PBE+U predicts that Al₁₀Au₂Eu (space group Cmcm) has a net spin moment of 0.55 Bohr magnetons per atom.
DFT (r2SCAN) predicts that CoFe₃Li₄O₈ (space group R3̄m) has a net spin moment of 0.94 Bohr magnetons per atom.
revTPSS gives B₄Fe₇Mn (space group Cmm2) a net spin moment of 1.22 Bohr magnetons per atom.
DFT (LDA) predicts that Mn₄Ni₃Pd (space group Im3̄m) ((111) in-plane biaxial strain of +3%, no out-of-plane cell relaxation) has a net spin moment of 0.00 Bohr magnetons per atom.
PBE+U+D3 gives Cu₂GeO₆Sn (space group R3) a net spin moment of 0.20 Bohr magnetons per atom.
Measurements on MnSi (B20, P213) find a saturation moment per atom of 0.2 μB (spontaneous moment per Mn; helimagnetic in zero field). DFT (LDA) predicts that manganese monosilicide (MnSi) (space group F4̄3m) has a net spin moment of 1.11 Bohr magnetons per atom.
DFT-PBEsol predicts that BaCrO₃Sr (space group Imm2) (3 GPa) has a net spin moment of 0.48 Bohr magnetons per atom.
HSE03 gives Bi₂FeO₆Ru (space group C2/m) (1.5 GPa) a net spin moment of 0.60 Bohr magnetons per atom.
Experiment gives unstrained EuMg2Sb2 (trigonal CaAl2Si2-type, P-3m1) a saturation moment per atom of 1.4 μB (single crystal, in a saturating field, 1.8 K, isothermal magnetization up to 5.5 T). WC gives EuMg₂Sb₂ (space group P3̄m1) (same cell size and shape as CaMg₂Sb₂) a net spin moment of 1.40 Bohr magnetons per atom.
r2SCAN+rVV10 gives trivanadium tetrasulfide (V₃S₄) (space group C2/m) (antiferromagnetic order between adjacent (010) planes) a net spin moment of 0.00 Bohr magnetons per atom.
rev-vdW-DF2 predicts that Cr₂Se₂Te (space group R3m) (same cell size and shape as V₂Se₂Te) has a net spin moment of 1.20 Bohr magnetons per atom.
DFT-PBEsol gives MnCu5 (space group P2/m) a net spin moment of 0.61 Bohr magnetons per atom.
DFT (r2SCAN) gives Co₃Mn₃Pt₂ (space group P4mm) (under uniaxial strain of -2.4% in the [110] direction) (remark: not the ground state) a net spin moment of 2.24 Bohr magnetons per atom.
DFT (r2SCAN) predicts that CoFeMn₂ (space group Fm3̄m) has a net spin moment of 2.38 Bohr magnetons per atom.
DFT-PBE predicts that AlMnPtTa (space group F4̄3m) has a net spin moment of 0.18 Bohr magnetons per atom.
DFT-PBE gives a sheet of HfSe₄V (uniaxially strained by +1% along a shortest lattice vector) a net spin moment of 0.19 Bohr magnetons per atom.
PBE+U predicts that F₁₂K₂TlV₃ (space group R3̄m) has a net spin moment of 0.33 Bohr magnetons per atom.
As measured, FePd3 (Cu3Au type, Pm-3m) has a saturation moment per atom of 1.06 μB (300 K). DFT-PBEsol predicts that FePd₃ (space group C2/m) has a net spin moment of 1.00 Bohr magnetons per atom.
DFT-PBEsol gives Mn3WP2As2 (space group Pm) (+3.6% biaxial strain in the (001) plane) a net spin moment of 0.73 Bohr magnetons per atom.
DFT-PBE predicts that Hf2Ti2VSi3 (space group Pm) (+0.75% biaxial strain in the (010) plane) has a net spin moment of 0.08 Bohr magnetons per atom.
DFT-PBEsol predicts that CoTi (space group Pm3̄m) (12 GPa) (remark: doubtful) has a net spin moment of 0.27 Bohr magnetons per atom.
DFT (r2SCAN) predicts that CoMn₂O₅ (space group Amm2) has a net spin moment of 0.75 Bohr magnetons per atom.
AM05 predicts that Fe₂Mn₂Ni₃Pd (space group Pmmm) (+1.5% strain along the [010] axis, no transverse cell relaxation) has a net spin moment of 1.86 Bohr magnetons per atom.
PBE+U gives CrF₄K (space group Fd3̄m) a net spin moment of 0.50 Bohr magnetons per atom.